First-principles data

- double perovskite Ba<sub>2</sub>CaOsO<sub>6</sub>: HSEsol largest local spin magnetic moment μ<sub>spin</sub> 1.482 μB
- monoclinic KFe<sub>2</sub>O<sub>3</sub> (C2/m, #12): DFT-r2SCAN largest local spin magnetic moment μ<sub>spin</sub> 4.100 μB
- tetragonal Hf<sub>2</sub>TaTiO<sub>8</sub> (P-4m2, #115): DFT-PBE largest local spin magnetic moment μ<sub>spin</sub> 0.497 μB
- CrFeO3 (R-3): WC largest local spin magnetic moment μ<sub>spin</sub> 3.702 μB
- VNbO4 (P-4m2): DFT-r2SCAN largest local spin magnetic moment μ<sub>spin</sub> 1.811 μB
- FeHg2Ga (P42/mnm): DFT-PBE largest local spin magnetic moment μ<sub>spin</sub> 1.880 μB
- FePd2Ge2 (Pmma): DFT-PBE largest local spin magnetic moment μ<sub>spin</sub> 2.670 μB
- TiVO4 (Pnc2): LDA+U largest local spin magnetic moment μ<sub>spin</sub> 0.993 μB
- orthorhombic AgMnO<sub>2</sub> (Cmcm, #63), +3% biaxial strain parallel to (001), zero out-of-plane strain: DFT-PBEsol largest local spin magnetic moment μ<sub>spin</sub> 3.656 μB, energy difference ΔE with respect to the unstrained lattice 15.43 meV/atom, half-trace of the in-plane stress tensor (compression negative) 6.833 GPa
- Li2IrO3 (C2/m): HSE06@PBE largest local spin magnetic moment μ<sub>spin</sub> 0.552 μB; vs experiment: Li2IrO3 (Fddd): ordered moment 0.47 μB (for Ir, for a moment that rotates on an ellipse, at 5.6 K, by neutron diffraction, on a powder)
- Ti3VO8 (C2/m): WC largest local spin magnetic moment μ<sub>spin</sub> 0.823 μB
- Ba4MnTaO8 (Cmmm): PBE+U largest local spin magnetic moment μ<sub>spin</sub> 3.900 μB